Ga3BP4 (space group R3m), -1% uniaxial strain along [0001] by PBEsol => E$_{strain}$ 1.134 meV/atom, uniaxial normal stress (compression negative) -2.027 GPa
α-GaN by HSE06 (remark: without LO-TO splitting) => maximum zone-center phonon frequency (no LO-TO splitting) 708 cm⁻¹ [experimental value: highest zone-centre phonon 692 cm⁻¹ (300 K, inelastic x-ray scattering)]
Sn$_4$SeS$_3$ (space group Cm, No. 8) by PBEsol => volumetric mass density 4.588 g/cm^3, average distance from each atom to its closest neighbor 2.606 angstrom, lattice parameter along the a axis 15.58 angstrom, lattice parameter b 3.772 angstrom, lattice constant c 11.13 angstrom, angle between the a and c axes of the conventional cell 134.0 °
alpha-NaFeO2-type SrHfN$_2$, +2% (0001) biaxial strain by SCAN => E$_{strain}$ 13.14 meV/atom, avg. in-plane stress (+ = tension) 7.501 GPa
VNb$_2$ (space group I4/mmm, No. 139) by PBEsol+DMFT => max. long-lived d moment (PM state) 0.451 Bohr magnetons, largest instantaneous d-electron local moment 1.916 Bohr magnetons, quasiparticle mass renormalisation 1.264
MgZnHgCl$_6$ (space group Cm, No. 8) by LDA (remark: doubtful) => reciprocal of the direction-averaged inverse hole effective mass 1.186 m_0
Mg3Hg2Te5 (space group R3m) by LDA => reciprocal of the direction-averaged inverse hole effective mass 0.125 m_0
Ag$_2$FeVS$_4$ (space group Amm2, No. 38), with the lattice vectors of Ag$_2$FeSnS$_4$ by TM => net magnetization 0.13 μB per atom
Ag$_2$HgI$_4$ (space group P$\bar{4}$2m, No. 111) by TM => enthalpy of formation -0.35 eV atom⁻¹
Co$_3$CuAl$_2$ (space group P4mm, No. 99), +3% biaxial strain in (001), no Poisson relaxation by MACE-MPA-0 (machine-learned potential) => lowest zone-center optical phonon frequency (negative if imaginary) 109.5 cm⁻¹
TlGeP (space group P3m1) by LDA => stiffness matrix element C33 129.9 GPa, stiffness matrix element C44 29.45 GPa, isotropic Poisson ratio (VRH) 0.267, polycrystalline P-wave velocity 3.909 km s⁻¹, transverse elastic wave velocity in the polycrystal 2.203 km s⁻¹, θ$_D$ from the mean sound velocity 249.3 K
ScAuAg (space group I4mm, No. 107) by r2SCAN => average volume per atom 18.4 Å³ per atom
Mn6GaSn2Si3 (space group Cmmm), at 4 GPa by PBEsol => distance from manganese to the furthest atom in its first coordination sphere 2.794 angstrom, (V − V$_0$)/V$_0$ -3.868 %
SnZrCl$_6$ (space group R$\bar{3}$, No. 148), with the lattice vectors of SnZrBr$_6$ by HSE06 => lowest zone-center optical phonon frequency (negative if imaginary) -60.48 cm⁻¹
GaCl (space group C2/m) by PET-OMAD-S+D3(BJ) (machine-learned potential) => average volume per atom 25.3 Å³ per atom
Cd$_2$SnGeBr$_8$ (space group P$\bar{1}$, No. 2) by HSE06 => computed energy band gap 2.97 eV
Ga$_2$Te$_5$ (space group I4/m, No. 87) by PET-MAD-S 1.6 (machine-learned potential) => mean κ$_{lat}$ (T = 300 K) 2.745 W/(m·K), 300 K lattice thermal conductivity (LTC) transverse to the c axis 2.315 W/(m·K), κ$_L$ along the c axis at 300 K 3.606 W/(m·K), κ$_l$,avg (300 K, no isotope scattering) 2.799 W/(m·K)
TiCo2Si (space group Fm-3m) by HSE12 (remark: doubtful) => density of states N(E) averaged over approximately E$_F$ ± 0.2 eV 0.095 states/eV per atom, degree of spin polarisation around E$_F$ 99.96 %, maximum site-projected spin moment 1.421 Bohr magnetons
LaGaSe2 (space group P21/m) by PET-OMAD-S (machine-learned potential) => bulk elastic modulus 49 GPa
tetragonal MnN, +2.4% (001) biaxial strain by rev-vdW-DF2+SOC => net magnetization 0.00 μB per atom
Ta$_3$CN$_2$ (space group Amm2, No. 38) by PBEsol => lowest zone-center optical phonon frequency (negative if imaginary) 130.4 cm⁻¹
Cu$_3$TaS$_2$Te$_2$ (space group Cmm2, No. 35), uniaxially strained by -1.5% along [010] by PBEsol => computed direct band gap 1.545 eV
HfZrZnIn (space group I4/mmm, No. 139), 5 GPa by rMS-RPBEl => density of states N(E) averaged over approximately E$_F$ ± 0.2 eV 0.795 states/eV per atom
PtCu$_2$ (space group Fm$\bar{3}$m, No. 225) by HSE12s => average volume per atom 16.3 Å³ per atom